DFT results

FrAlS2 (C2/c) by GGA-PBEsol (remark: without LO-TO splitting) => highest optical phonon frequency at Γ 514 cm^-1
Ni7Cu (Fm-3m), on the lattice of Ni7Ag by MACE-MPA-0 (machine-learned potential) (remark: without LO-TO splitting) => highest optical phonon frequency at Γ 244 cm^-1
CdZn4Se4Te (R3m) by GAM (remark: without LO-TO splitting) => highest optical phonon frequency at Γ 207 cm^-1
TlMgRhI6 (P312) by GGA-PBEsol (remark: without LO-TO splitting) => highest optical phonon frequency at Γ 221 cm^-1
Ti2MoSi (P4_2/mmc) by PET-OMAD-S (machine-learned potential) (remark: without LO-TO splitting) => highest optical phonon frequency at Γ 319 cm^-1
AgIn3As2Se2 (P-4m2) by SevenNet-l3i5 (machine-learned potential) (remark: without LO-TO splitting) => highest optical phonon frequency at Γ 205 cm^-1
RhCu2Ga (P4/mmm), +3% uniaxial strain along [110], other dimensions held by HSE06 hybrid DFT (remark: without LO-TO splitting) => highest optical phonon frequency at Γ 224 cm^-1
B2 RhAl, -3% biaxial strain in the (110) plane, other dimensions held by GGA-PBEsol (remark: without LO-TO splitting) => highest optical phonon frequency at Γ 352 cm^-1
ZnHg2SSe2 (Cmc21) by r2SCAN meta-GGA (remark: without LO-TO splitting) => highest optical phonon frequency at Γ 301 cm^-1
AgAlS2 (P3m1), +0.5% biaxial strain in the (10-10) plane by GGA-PBEsol (remark: without LO-TO splitting) => highest optical phonon frequency at Γ 443 cm^-1
ZrSi2CGe2 (Imm2) by PET-MAD-S 1.6 (machine-learned potential) (remark: without LO-TO splitting) => highest optical phonon frequency at Γ 691 cm^-1
Ta3AlC2 MAX phase, +1.5% uniaxial strain along [1-100], other dimensions held by r2SCAN meta-GGA (remark: without LO-TO splitting) => highest optical phonon frequency at Γ 686 cm^-1
Al5P3NSb (R3m) by SevenNet-0 (machine-learned potential) (remark: without LO-TO splitting) => highest optical phonon frequency at Γ 600 cm^-1
AlB2-type ZrB2 (P6/mmm), +1% biaxial strain in the (10-10) plane, other dimensions held by r2SCAN meta-GGA (remark: without LO-TO splitting) => highest optical phonon frequency at Γ 768 cm^-1
ZrO2 (Pca21), -1% biaxial strain in the (010) plane by r2SCAN meta-GGA (remark: without LO-TO splitting) => highest optical phonon frequency at Γ 727 cm^-1 [experimental value: unstrained ZrO2 (monoclinic, P21/c): highest zone-centre phonon = 753 cm⁻¹ (powder, Raman spectroscopy)]
TiVN (P4/nmm) by GGA-PBEsol (remark: without LO-TO splitting) => highest optical phonon frequency at Γ 646 cm^-1
C6H4ClNO2 (P1), at 3 GPa by rVV10 (remark: without LO-TO splitting) => highest optical phonon frequency at Γ 3158 cm^-1
Al3P2As (I-4m2), +0.5% biaxial strain in the (001) plane by GGA-PBEsol (remark: without LO-TO splitting) => highest optical phonon frequency at Γ 433 cm^-1
orthorhombic PtGe, +1.5% biaxial strain in the (100) plane, other dimensions held by SevenNet-0 (machine-learned potential) (remark: without LO-TO splitting) => highest optical phonon frequency at Γ 192 cm^-1
Zr3RuAl3Sn2 (P-62m) by GGA-PBEsol (remark: without LO-TO splitting) => highest optical phonon frequency at Γ 364 cm^-1
NbAg4 (I4/m) by r2SCAN meta-GGA (remark: without LO-TO splitting) => highest optical phonon frequency at Γ 180 cm^-1
CdPbSeTe (P3m1), at 4.5 GPa by r²SCAN+D3(BJ) (remark: without LO-TO splitting) => highest optical phonon frequency at Γ 187 cm^-1
Ru3CuSi2 (P4/mmm) by GGA-PBEsol (remark: without LO-TO splitting) => highest optical phonon frequency at Γ 388 cm^-1
Sr6SnO8 (Fm-3m) by MACE-MPA-0 (machine-learned potential) (remark: without LO-TO splitting) => highest optical phonon frequency at Γ 457 cm^-1